First-principles data

Compound	Space group	System	Method	Remark	Result	measured
Ge$_3$SnPb$_4$	Cm	-	PBEsol	-	E$_{form}$ 0.24 eV/atom	-
Ru2Pd2SbAs	P-4m2	-	optB86b-vdW	-	DOS near E$_F$ (about ±0.4 eV) 0.584 states/eV per atom; enthalpy of mixing ΔH$_{mix}$ from the F-43m end members RuPdSb and RuPdAs 8.041 meV per atom	-
Ag$_2$CdSnS$_2$Se$_2$	Fmm2	As-for-S substitution (AsS), 1 in 8	HSE06	doubtful: it includes the strain energy of another functional's geometry	substitution energy 1.70 eV	-
ZrNiGe	P63mc	(10-10) surface, 10.6 Å film	LDA	doubtful: it includes the strain energy of another functional's geometry	specific surface energy 2.67 J m⁻²	-
GaTaO4	C2/m	-	r2SCAN	-	calculated E$_g$ 4.22 eV	GaTaO4 (P2/c): band gap = 4.61 eV (powder, diffuse reflectance)
Y$_2$TeSe	R3m	P-for-Se substitution (PSe), 1 in 7	r2SCAN	-	unit-cell parameter a 4.105 Å; c-axis length 21.79 Å; doped-site bond distance d$_{avg}$, averaged over the 6 nearest neighbours 2.771 Å; relative change in mean atomic volume -0.303 %	-
RuO2	Pa-3	-	LDA	-	DOS near E$_F$ (about ±0.4 eV) 0.549 states/eV per atom	-
BaW$_2$O$_6$	C2/m	-	HSE06	-	calculated maximum gap around the Fermi energy 2.503 eV; calculated E$_{LUMO}$ − E$_{HOMO}$ 2.503 eV	-
Zr$_2$CuS$_4$	I4$_1$/amd	Zn-for-Cu substitution (ZnCu), 1 in 4	optPBE-vdW	-	substitution energy -0.13 eV	-
MoFe$_4$(100) surface	I4/m	9.6 Å film	r2SCAN	doubtful	E$_{vac}$ − E$_F$ 4.38 eV	-
RuCo$_2$Ni	R3m	-	HSE06	doubtful: the run may have ended in a false, metastable or unconverged electronic or spin state	DOS near E$_F$ (about ±0.2 eV) 0.428 states/eV per atom; spin polarisation near the Fermi level -38.46 %; maximum site-projected spin moment 2.098 μ_B	-
FeCoSb$_4$	P2/m	-	HSE06	-	calculated E$_g$ 0.00 eV	-
PdNiGe	P31m	Sn-for-Ge substitution (SnGe) (next to 6 Ni and 3 Pd), 1 in 9	r2SCAN	-	DOS near E$_F$ (about ±0.4 eV) 0.319 states/eV per atom	-
InAlPAs(010) surface	Pmm2	10.2 Å film	TASK	-	electron affinity χ 3.76 eV	-
In4NP2As	Cm	-	PBEsol	-	bulk elastic modulus 72 GPa	-
Y$_2$HfN$_3$(001) surface	I4/mmm	14.1 Å film	rev-vdW-DF2	doubtful: it includes the strain energy of another functional's geometry	specific surface energy 1.19 J m⁻²	-
tetradymite (Bi2Te2S)	R-3m	Sb substituting for Bi, 1 in 14	SevenNet-0+D3(BJ) (machine-learned potential)	-	substitution energy 0.29 eV	-
Mn$_5$Ni	P-62m	-	MACE-MPA-0 (machine-learned potential)	-	C$_{44}$ 44.04 GPa; isotropic Poisson ratio (VRH) 0.278; isotropic aggregate V$_P$ 5.095 km s⁻¹; v$_t$ (polycrystal) 2.825 km s⁻¹; θ$_D$^el 419.8 K	-
Ca$_5$Hg$_3$	Fmmm	Ga-for-Hg substitution (GaHg) (9-fold site), 1 in 12	BEEF-vdW	doubtful: it includes the strain energy of another functional's geometry	substitution energy -0.03 eV	-
HfTi$_4$C$_5$	I4/m	Sc-for-Ti substitution (ScTi), 1 in 12	HSE06	-	DOS near E$_F$ (about ±0.4 eV) 0.120 states/eV per atom	-
Cu4O3	I41/amd	N substituting for O (site 1 of 2), 8.33% N	OFR2	-	DOS near E$_F$ (about ±0.4 eV) 0.337 states/eV per atom; spin polarisation near the Fermi level -5.70 %; cell spin magnetic moment 2.863 μ_B; maximum site-projected spin moment 0.442 μ_B	-
NbV$_3$Te$_8$	R-3m	-	rVV10	-	C$_{13}$ 15.06 GPa; C$_{33}$ 44.97 GPa; C$_{44}$ 9.41 GPa; maximum site-projected spin moment 1.250 μ_B; isotropic Poisson ratio (VRH) 0.277	-
Cs$_4$CdNi$_3$F$_{12}$	R-3m	neutral Cs monovacancy (VCs) (site 1 of 2), 40-atom cell	PBEsol	-	cell spin magnetic moment 13 μ_B; maximum site-projected spin moment 1.811 μ_B	-
TaNbGe$_4$	C2/m	-	r²SCAN+SOC	doubtful: it includes the strain energy of another functional's geometry	E$_{form}$ -0.19 eV/atom	-